## C14 Laves phase Fe$_{2}$Ti
LDA results
average volume per atom: 11.5 A^3/atom
measured: volume 12.89 Å³/atom (diffraction)

## SnCuAg$_{2}$ in P2$_{1}$/m, No. 11
PET-OMAD-S (machine-learned potential) results
average volume per atom: 16.7 A^3/atom

## tetragonal LaOCl in P4/nmm
GGA-PBE results
average volume per atom: 19.9 A^3/atom
measured: volume 19.46 Å³/atom (diffraction)

## MoNb in R$\bar{3}$m, No. 166
PET-OMat-S (machine-learned potential) results
average volume per atom: 16.9 A^3/atom

## RbF in Fm-3m
LDA results
average volume per atom: 20.4 A^3/atom
measured: volume 22.43 Å³/atom (diffraction)

## SnO$_{2}$ in P$\bar{3}$m1, No. 164
PBE+D3(BJ) results
average volume per atom: 13.7 A^3/atom
measured: SnO2 (P42/mnm): volume 11.91 Å³/atom (diffraction)

## Cu2GaAlO4 in Pnnm
GGA-PBEsol results
average volume per atom: 10.4 A^3/atom

## PbCd4Se5 in Imm2
GGA-PBE results
average volume per atom: 31.8 A^3/atom

## NiCoSi$_{2}$ in P2$_{1}$, No. 4
GGA-PBEsol results
average volume per atom: 10.8 A^3/atom

## MoNbAs$_{4}$ in P1, No. 1
r²SCAN results
average volume per atom: 17.6 A^3/atom

## InSb in Pmmn, No. 59
PET-OMat-S (machine-learned potential) results
average volume per atom: 28.4 A^3/atom
measured: InSb (F-43m): volume 33.98 Å³/atom (diffraction)

## TiSn3S4Se4 in C2/m
PET-OMAD-S (machine-learned potential) results
average volume per atom: 23.7 A^3/atom

## TaNaCs$_{2}$S$_{4}$ in Fddd, No. 70
GGA-PBE results
average volume per atom: 36.7 A^3/atom

## NaCl-type BaS
PET-OMAD-S (machine-learned potential) results
average volume per atom: 31.9 A^3/atom
measured: volume 32.58 Å³/atom (diffraction)

## BiAgLi$_{2}$ in F$\bar{4}$3m, No. 216
r²SCAN results
average volume per atom: 19.6 A^3/atom
measured: volume 19.10 Å³/atom (diffraction)

## ZnSn$_{3}$O$_{4}$ in Pmm2, No. 25
MACE-MPA-0+D3(BJ) (machine-learned potential) results
average volume per atom: 18.0 A^3/atom

## Hf6NbVN8 in P2/m
r²SCAN results
remark: doubtful
average volume per atom: 11.2 A^3/atom

## Ti$_{2}$WNbO$_{8}$ in Pm, No. 6
MACE-MPA-0 (machine-learned potential) results
average volume per atom: 11.7 A^3/atom

## SrAl2Si2 in P-3m1
GGA-PBEsol results
average volume per atom: 22.2 A^3/atom

## KSn2AsBr2 in P-6m2
MACE-MPA-0 (machine-learned potential) results
average volume per atom: 32.5 A^3/atom

## Hf2ZrSnO8 in Cm
optB88-vdW results
average volume per atom: 14.4 A^3/atom

## SnGe$_{2}$S$_{3}$Se$_{3}$ in P31m, No. 157
r²SCAN+D3(BJ)-ATM results
average volume per atom: 22.7 A^3/atom

## Nb$_{5}$Se$_{2}$S$_{2}$ in C2/m, No. 12
GGA-PBEsol results
average volume per atom: 17.4 A^3/atom

## ordered Al$_{0.375}$In$_{0.125}$Ga$_{0.5}$Sb in P1, No. 1
MACE-MPA-0 (machine-learned potential) results
average volume per atom: 30.5 A^3/atom